AgO (silver monoxide) (P4_2/mmc) (ε_biax = -0.75% in the (001) plane) was studied in r²SCAN, where its volume equals 14 A^3/atom. When unstrained AgO (C2/c) is measured, the volume is 13.33 Å³/atom (diffraction). Within GGA-PBEsol, BaK3Se2Cl (P4/mmm) is found to have a mass density of 2.801 g/cm^3, a mean nearest-neighbour distance of 3.175 Å, a unit-cell parameter a of 6.478 Å, a cell parameter along the c axis of 6.329 Å and an average distance from the Cl site to its 6 nearest neighbors of 3.214 Å. intermetallic MgHfTi2 (Pmm2) (at a pressure of 8 GPa) was studied in LDA, where its mean density of states in a window of roughly ±0.2 eV centred on EF equals 1.233 states/eV per atom. VPbO2S (P4/mmm) was studied in GGA-PBE, where its volume equals 15 A^3/atom. Mn6SnBi (P-6m2) was studied in PET-OMat-S (machine-learned potential), where its shear modulus (VRH average) equals 79.58 GPa, its VRH Young's modulus equals 200.0 GPa, its c11 equals 204.8 GPa, its c12 equals 55.49 GPa, its c13 equals 97.84 GPa and its c33 equals 407.0 GPa. Within r²SCAN, HfVN2 (P-6m2) (on the lattice of HfTaN2) is found to have a calculated bandgap energy of 0.0 eV. Within GFN1-xTB (tight binding), indium gallium aluminum phosphide (InGaAlP3) (P3m1) (+2.4% [1-100]/[0001] shear strain) is found to have a strain energy Es of 1.202 meV atom⁻¹ and a τ of 0.701 GPa. Within BLYP, hafnium niobium carbide (HfNbC2) (P4/mmm) is found to have a mean density of states in a window of roughly ±0.4 eV centred on EF of 0.304 states/eV per atom. Hf2CN (R-3m) was studied in GGA-PBEsol, where its formation energy equals -1.7 eV atom⁻¹. TiSiO4 (titanium orthosilicate) (Imm2) was studied in HSEsol, where its calculated minimum direct band gap equals 5.601 eV. Within GGA-PBE, ordered In0.5Ga0.5P0.5As0.5 (R3m) (+1.5% (0001) biaxial strain, out-of-plane dimension fixed) is found to have a mean nearest-neighbour distance of 2.481 Å, a shortest center-to-vertex distance in the P coordination polyhedron of 2.394 Å and a first-shell P bond distance (max.) of 2.582 Å. 15R-carborundum (ε_biax = +1.5% in the (0001) plane) was studied in Tersoff (force field), where its strain energy Es equals 8.329 meV atom⁻¹ and its average in-plane normal stress (+ tensile, − compressive) equals 8.372 GPa.